{"compound": "Co2GeO4", "space_group": "Fd-3m", "method": "r²SCAN+U+rVV10", "maximum local magnetic moment [Bohr magnetons]": 2.61, "magnetisation μ0M [T]": 0.00, "min(E_non-FM) − EFM [meV per magnetic atom]": -1, "observed": "ordered moment 3.2 μB (spinel, for Co, neutron diffraction)"}
{"compound": "Eu₂PBr₂", "space_group": "P-3m1, trigonal", "method": "the Hubbard-I limit (on PBEsol, with multiplets scaled to measurement)", "f-ion valence in the Hubbard-I approximation": 2.5, "valence-band-to-f charge-transfer energy in the Hubbard-I approximation [eV]": 0.6}
{"compound": "lanthanum iridium germanide (LaIr₃Ge₂)", "space_group": "P6/mmm, hexagonal", "method": "DFT (r2SCAN)", "formation enthalpy [eV atom⁻¹]": -0.7}
{"compound": "barium oxide", "space_group": "P4/nmm, tetragonal", "method": "DFT (r2SCAN)", "total magnetic moment per atom [Bohr magnetons per atom]": 0.0}
{"compound": "cobalt hafnium fluoride (CoHfF₆)", "space_group": "Fm-3m, cubic", "method": "DFT (r2SCAN)", "formation enthalpy [eV atom⁻¹]": -3.4}
{"compound": "K3Au3SbAs", "space_group": "R3m", "method": "r²SCAN+rVV10", "ρ [g/cc]": 6.67, "energy above the convex hull of competing phases [meV atom⁻¹]": 5, "cohesion energy [eV atom⁻¹]": 3.03}
{"compound": "L21 Co₂VSi", "method": "DFT (r2SCAN)", "ρ [g/cc]": 7.33, "energy above the convex hull of competing phases [meV atom⁻¹]": -59, "cohesion energy [eV atom⁻¹]": 5.16, "D(EF) [per eV per atom]": 0.67}
{"compound": "gallium phosphate", "space_group": "F-43m, cubic", "method": "DFT (PBE)", "formation enthalpy [eV atom⁻¹]": -2.0, "observed": "GaPO4 (trigonal, P3121): formation enthalpy -1413 kJ/mol"}
{"compound": "magnesium ruthenium oxide (MgRu₂O₆)", "space_group": "P312, trigonal", "method": "DFT (r2SCAN)", "average volume per atom [A^3/atom]": 10}
{"compound": "NaLaMn2O6", "space_group": "Imma", "method": "DFT (PBE)", "total magnetic moment per atom [Bohr magnetons per atom]": 0.0}
{"compound": "RbCuF3", "space_group": "C2221", "method": "DFT (r2SCAN)", "ρ [g/cc]": 4.57, "energy above the convex hull of competing phases [meV atom⁻¹]": 23, "cohesion energy [eV atom⁻¹]": 3.81}
{"compound": "cubic SrVO3", "space_group": "Pm-3m", "method": "r²SCAN+U", "maximum local magnetic moment [Bohr magnetons]": 0.87, "magnetisation μ0M [T]": 0.21, "absolute spin polarisation at the Fermi level [%]": 100, "min(E_non-FM) − EFM [meV per magnetic atom]": 5.8}